1. HfMnRhFe intermetallic (space group F-43m, #216): DFT (PBEsol) (remark: without LO-TO splitting) top optical phonon 205 cm⁻¹
2. LiNaAl2Se4 (space group I-42m): PET-MAD-S 1.6 (machine-learned potential) (remark: without LO-TO splitting) top optical phonon 420 cm⁻¹
3. strontium digallide (space group P6/mmm, #191), +3% [1-100] uniaxial strain: DFT (r2SCAN) (remark: without LO-TO splitting) top optical phonon 214 cm⁻¹
4. NdCuSn3 intermetallic (space group I4mm, #107): MACE-MPA-0 (machine-learned potential) (remark: not the ground state; without LO-TO splitting) top optical phonon 193 cm⁻¹
5. MgTi3Ni4 intermetallic (space group R-3m, #166): DFT (PBEsol) (remark: without LO-TO splitting) top optical phonon 317 cm⁻¹
6. chlorine (space group Cmce, #64), at 3 gigapascals: PET-OMAD-S+D3(BJ) (machine-learned potential) (remark: without LO-TO splitting) top optical phonon 461 cm⁻¹ [experiment: Cl (Cmce) at ambient pressure: highest zone-centre phonon = 540 cm⁻¹ (15 K, Raman spectroscopy)]
7. silver hafnium niobium carbide AgHfNbC (space group P2/m, #10): DFT (PBEsol) (remark: without LO-TO splitting) top optical phonon 661 cm⁻¹
8. HfZr7C4P (space group R3m, #160): DFT (PBEsol) (remark: without LO-TO splitting) top optical phonon 598 cm⁻¹
9. ordered Rb0.5K0.5LiCdTe2 (space group C222, #21): MACE-MPA-0 (machine-learned potential) (remark: without LO-TO splitting) top optical phonon 284 cm⁻¹
10. K4Na2SbBi (space group P-6m2): DFT (r2SCAN) (remark: without LO-TO splitting) top optical phonon 154 cm⁻¹
11. tetragonal CHN (space group I4mm, #107): rVV10 (remark: without LO-TO splitting) top optical phonon 3106 cm⁻¹
12. C10H4F3NO2S (space group P21/c, #14), at 6 gigapascals: rVV10 (remark: without LO-TO splitting) top optical phonon 3274 cm⁻¹
13. lead magnesium selenide PbMgSe2 (space group P4/mmm, #123): DFT (PBEsol) (remark: without LO-TO splitting) top optical phonon 139 cm⁻¹
14. titanium orthosilicate (space group Cmmm, #65): MACE-MPA-0 (machine-learned potential) (remark: without LO-TO splitting) top optical phonon 833 cm⁻¹
15. barium strontium ruthenium selenide Ba2SrRuSe6 (space group I4/m, #87): MACE-MPA-0 (machine-learned potential) (remark: without LO-TO splitting) top optical phonon 182 cm⁻¹
16. Ba2Mg6In intermetallic (space group P-3m1, #164): DFT (PBEsol) (remark: without LO-TO splitting) top optical phonon 239 cm⁻¹
17. Ti6Y2N (space group P-3m1): HSE03 (remark: without LO-TO splitting) top optical phonon 577 cm⁻¹
18. lead cadmium tin selenide PbCdSnSe3 (space group P3m1, #156): PET-OMAD-S (machine-learned potential) (remark: without LO-TO splitting) top optical phonon 167 cm⁻¹
19. Ag5Sn4 intermetallic (space group I4/mmm, #139): PET-OMAD-S (machine-learned potential) (remark: without LO-TO splitting) top optical phonon 142 cm⁻¹
20. barium cobalt fluoride BaCoF6 (space group R-3m, #166): DFT (PBEsol) (remark: doubtful; without LO-TO splitting) top optical phonon 606 cm⁻¹
21. Cd4Pb3S6Se (space group R3m, #160): PET-MAD-S 1.6 (machine-learned potential) (remark: without LO-TO splitting) top optical phonon 292 cm⁻¹
22. tungsten titanium carbide WTi4C5 (space group R3m, #160): PET-OMAD-S (machine-learned potential) (remark: without LO-TO splitting) top optical phonon 720 cm⁻¹
23. Ru2AgCu3 (space group Amm2): PET-OMat-S (machine-learned potential) (remark: without LO-TO splitting) top optical phonon 223 cm⁻¹
24. 4H-silicon carbide, relaxed from P63mc: DFT (r2SCAN) (remark: without LO-TO splitting) top optical phonon 929 cm⁻¹ [experiment: SiC (3-layer polytype, F-43m): highest zone-centre phonon = 795 cm⁻¹ (Raman)]